Compound & Space group & System & measured & Functional & Remark & Result \\
\hline
PbFI & - & sheet, +2% uniaxial strain in its plane, at right angles to a shortest lattice vector & - & DFT-LDA & - & lowest zone-centre optic mode frequency (negative when imaginary) 42.34 cm-1 \\
corundum-type V₂O₃ & - & - & ordered moment = 1.2 μB (for V) & SCAN+rVV10 & - & electronic density of states near the Fermi level (within about 0.2 eV) 0.420 states/eV per atom; spin polarization ratio near the Fermi energy 100 %; maximum local spin moment 1.889 μB \\
Li₅AgO₄ & C2/m, monoclinic & - & - & r2SCAN meta-GGA & doubtful & hole effective mass (harmonic mean over directions) 4.360 m_0 \\
Sr₃FeNb₂O₉ & P3̄m1, trigonal & - & - & PET-OMat-S (machine-learned potential) & - & Hill shear modulus 70.10 GPa; aggregate Young's modulus Y (VRH) 162.1 GPa; C11 176.4 GPa; C12 33.84 GPa; C13 27.55 GPa; C33 175.8 GPa \\
Cs₂La₂TeSe₃ & P3m1, trigonal & +1% biaxial strain in the (11-20) plane & - & DFT (PBEsol) & - & hole effective mass (harmonic mean over directions) 0.709 m_0; E_strained − E_unstrained 1.277 meV atom⁻¹; average in-plane stress (σxx + σyy)/2 (tensile > 0) 0.583 GPa \\
La₂CoN₃ & Immm, orthorhombic & - & - & HSE06 hybrid DFT & - & calculated band-gap energy 0.00 eV \\
Ti₆W₅Ru & Immm, orthorhombic & - & - & DFT-LDA & - & electronic density of states near the Fermi level (within about 0.4 eV) 1.281 states/eV per atom \\
tetragonal SiS₂ & I4̄2d, tetragonal & at 3 GPa & - & HSE06 hybrid DFT & - & calculated Eg (direct) 3.872 eV; hole effective mass (harmonic mean over directions) 0.966 m_0 \\
Ir₇Al & Fm3̄m, cubic & - & - & DFT (PBEsol) & - & electronic density of states near the Fermi level (within about 0.2 eV) 0.763 states/eV per atom \\
SiCl₂F₃I & Cmce, orthorhombic & - & - & rVV10 & - & conduction-band effective mass 1.33 m_0 \\
YScGe₂O₇ & C2, monoclinic & - & - & DFT (PBEsol) & without LO-TO splitting & highest optical phonon frequency at Γ 880 cm-1 \\
CsCdCO₃H & P6̄m2, hexagonal & - & - & vdW-DF-cx & doubtful & hole effective mass (harmonic mean over directions) 3.810 m_0 \\
MnRuCl₆ & C2/m, monoclinic & on the lattice of MnRuBr6 & - & HSE06 hybrid DFT & - & maximum local spin moment 4.590 μB \\
RuInO4 & P21/c & +3% biaxial strain in the (001) plane & - & HSE06 hybrid DFT & - & magnetization M 0.50 μB/atom \\
Hf₄GaC₃ & P6₃/mmc, hexagonal & - & - & r2SCAN meta-GGA & - & electronic density of states near the Fermi level (within about 0.4 eV) 0.193 states/eV per atom \\
Al₇PAs₂Sb₄ & R3m, rhombohedral & at 4 GPa & - & r2SCAN+D4 & - & calculated band-gap energy 0.77 eV \\
Sn5Si3 & P-4m2 & - & - & DFT (PBEsol) & - & θD from the mean sound velocity 248.4 K \\
In2Al2SeS3 & Cm & Cm order with 60% unlike pairs & - & DFT (PBEsol) & - & mean atomic volume 25.2 A^3/atom \\
GeSi₅ & P3̄m1, trigonal & +2% uniaxial strain along [0001] & - & CHGNet 0.3.0 (machine-learned potential) & - & lowest zone-centre optic mode frequency (negative when imaginary) 33.01 cm-1 \\
BaSrRhH₅ & Imm2, orthorhombic & -2.4% uniaxial strain along [100] & - & MS2 & - & E_strained − E_unstrained 1.665 meV atom⁻¹; uniaxial stress (tension positive) -1.274 GPa \\
Ba₂Ti₂SnO₈ & C2/m, monoclinic & - & - & r2SCAN meta-GGA & doubtful & conduction-band effective mass 2.63 m_0 \\
AlH3 & R-3c & at 10 GPa & AlH3 (Pnnm) at ambient pressure: volume = 9.52 Å³/atom (293 K, diffraction) & vdW-DF-C09 & - & mean atomic volume 6.9 A^3/atom \\
LiCoF₄ & Cmmm, orthorhombic & - & - & CHGNet 0.3.0 (machine-learned potential) & not the ground state & Hill shear modulus 15.40 GPa; aggregate Young's modulus Y (VRH) 39.89 GPa; highest Γ-point phonon frequency of the simulation cell 427.1 cm-1; Hill-averaged Poisson ratio 0.295; longitudinal wave speed cL in a polycrystal 3.893 km s⁻¹; polycrystalline shear wave velocity 2.099 km s⁻¹ \\
CrGeAl₂ & I4/mmm, tetragonal & - & - & vdW-DF-cx & - & electronic density of states near the Fermi level (within about 0.4 eV) 0.583 states/eV per atom; maximum local spin moment 2.007 μB \\
C₅N₄ & R3c, rhombohedral & - & - & r2SCAN+rVV10 & - & conduction-band effective mass 2.10 m_0 \\
In₆P₄AsSb & P3m1, trigonal & at 6 GPa & - & r2SCAN meta-GGA & - & a 4.143 angstrom; lattice parameter c 20.57 angstrom; mass per unit volume 5.482 g/cm^3; mean nearest-neighbour distance 2.528 angstrom; minimum distance from In to its nearest neighbors 2.500 angstrom; longest In bond length in the first coordination shell 2.741 angstrom \\
NbW2S8 & P-3m1 & - & - & rev-vdW-DF2 & - & mean atomic volume 23.8 A^3/atom \\
Ga₂Al₅As₄Bi₃ & R3m, rhombohedral & on the lattice of Ga2Al5P4Bi3 & - & r2SCAN meta-GGA & - & C33 144.1 GPa; C44 28.86 GPa; Hill-averaged Poisson ratio 0.302; longitudinal wave speed cL in a polycrystal 4.622 km s⁻¹; polycrystalline shear wave velocity 2.462 km s⁻¹; θD from the mean sound velocity 280.2 K \\
In5P4Sb & R3m & - & - & HSE06 hybrid DFT & - & calculated band-gap energy 0.00 eV \\
MnS₂ & Fd3̄m, cubic & on the lattice of TiS2 & unstrained MnS2 (pyrite, Pa-3): ordered moment = 5 μB (for Mn) & HSE06 hybrid DFT & - & maximum local spin moment 3.582 μB \\
ZnInPTe & R3m & - & - & BLYP & - & enthalpy of formation -0.41 eV/atom \\
PbSn₂HgTe₄ & Cmmm, orthorhombic & - & - & PET-MAD-S 1.6 (machine-learned potential) & - & mean atomic volume 32.1 A^3/atom \\